rev-vdW-DF2 run on C14 GdRu₂ finished: formation energy = -0.26 eV atom⁻¹; vs lab value: formation enthalpy -65.1 kJ/mol, or -0.2249 eV/atom (powder, direct synthesis calorimetry)
PBEsol run on tetragonal Ru₂Ge₃ finished: formation energy = -0.38 eV atom⁻¹